Computed values

Formula & Symmetry & System & Functional & Remark & Result & measured \\
\hline
Zn$_2$RhY$_3$ & P4/mmm & - & DFT-PBEsol & - & density of states N(E) averaged over approximately E$_F$ ± 0.4 eV 0.708 states/eV per atom & - \\
SnZnCu$_2$Se$_4$ & I$\bar{4}$2m & - & MS-B86bl & - & theoretical width of the largest electronic gap close to E$_F$ 0.412 eV; theoretical electronic gap between occupied and empty levels 0.000 eV & SnZnCu2Se4 (I-4): band gap 1.0 eV \\
TaZr$_2$Te$_6$ & C2/m & isolated sheet, thickness 1 layer & DFT (LDA) & - & density of states N(E) averaged over approximately E$_F$ ± 0.2 eV 0.499 states/eV per atom & - \\
Ga$_3$Ti$_7$Hf$_3$Sb$_3$ & P$\bar{6}$2m & As on the Sb site (As$_\text{Sb}$), 1-in-6 replacement & MACE-MPA-0 (machine-learned potential) & - & substitutional energy -0.97 eV & - \\
Al$_2$GaInN$_4$ & Amm2 & neutral In on the Ga site (In$_\text{Ga}$), vs. pure elements, 32 atoms/cell & DFT (LDA) & doubtful: it includes the strain energy of another functional's geometry & formation enthalpy 1.03 eV & - \\
CuAg$_5$Au$_6$ & Immm & neutral Au vacancy (V$_\text{Au}$) (next to 6 Ag, 4 Au and 2 Cu), supercell of 36 atoms & DFT-PBEsol & - & density of states N(E) averaged over approximately E$_F$ ± 0.4 eV 0.271 states/eV per atom & - \\
Hg$_4$MgSTeSe$_3$ & Pm & - & PET-MAD-S 1.6 (machine-learned potential) & - & E$_f$ -0.44 eV per atom & - \\
Cu$_7$Rh & Fm$\bar{3}$m & neutral H in an interstitial position (H$_\text{i}$), supercell of 32 atoms & r2SCAN+SOC & - & density of states N(E) averaged over approximately E$_F$ ± 0.4 eV 0.405 states/eV per atom & - \\
ScGa$_4$InN$_6$ & Pmm2 & - & DFT-r2SCAN & - & CBM effective mass 0.21 m0 & - \\
AlIrF$_6$ & R$\bar{3}$ & neutral Al vacancy (V$_\text{Al}$), supercell of 32 atoms & DFT (LDA) & - & theoretical electronic gap between occupied and empty levels 0.000 eV & - \\
(10$\bar{1}$0)-oriented HfPo surface & P6$_3$/mmc & t$_{film}$ = 6.4 Å & r2SCAN+SOC & - & electron affinity (EA) 3.53 eV & - \\
Nb$_2$PdS$_6$ & C2/m & W on the Nb site (W$_\text{Nb}$), 1-in-6 replacement & HSE06+D3(BJ) & doubtful: it includes the strain energy of another functional's geometry & substitutional energy 1.86 eV & - \\